DFT results

r2SCAN predicts that tetragonal BIT (started as Fmmm) (remark: doubtful: it includes the strain energy of another functional's geometry) has a formation energy of -2.27 eV/atom. r2SCAN+rVV10 gives rhombohedral Al4C2Sn [R3m, no. 160] (remark: doubtful: it includes the strain energy of another functional's geometry) a formation energy of 0.05 eV/atom. PBE+D3(BJ) predicts that Na2VF6 [P-3m1] has a formation energy of -2.82 eV/atom. PBEsol gives monoclinic KNaH2O2 [Pm, no. 6] a formation energy of -1.33 eV/atom. PET-OMat-S (machine-learned potential) gives skutterudite iron triantimonide a formation energy of -0.02 eV/atom. PET-OMAD-S (machine-learned potential) predicts that Ti2W5 [Fmmm] has a formation energy of -0.02 eV/atom. PBEsol predicts that NdAuSn [P63mc] has a formation energy of -0.83 eV/atom. LDA predicts that GeSiO4 [Pmn21] has a formation energy of -2.50 eV/atom. PBE+D3(BJ) predicts that hexagonal LaTeCl [P63mc, no. 186] has a formation energy of -1.92 eV/atom. PBE gives VNiSi [F-43m] a formation energy of -0.33 eV/atom. PBEsol predicts that hexagonal dicobalt germanide [P63/mmc, no. 194] (remark: doubtful) has a formation energy of -0.17 eV/atom. PET-MAD-S 1.6 (machine-learned potential) gives orthorhombic zirconium(IV) telluride [Cmce, no. 64] (remark: doubtful: it includes the strain energy of another functional's geometry) a formation energy of -1.04 eV/atom. In the lab, ZrTe2 (P-3m1) shows a formation enthalpy of -294.1 kJ/mol (powder, 298.15 K, fluorine combustion calorimetry). SevenNet-0 (machine-learned potential) predicts that trigonal YScAl2O6 [P-3m1, no. 164] has a formation energy of -3.27 eV/atom. MACE-MPA-0 (machine-learned potential) gives In3GaSb4 [Pmm2] a formation energy of -0.13 eV/atom. r2SCAN predicts that tetragonal RuCuAl2 [P4/mmm, no. 123] (remark: doubtful: it includes the strain energy of another functional's geometry) has a formation energy of -0.56 eV/atom. MACE-MPA-0 (machine-learned potential) predicts that rhombohedral MoSn3S8 [R-3m, no. 166] has a formation energy of -0.40 eV/atom.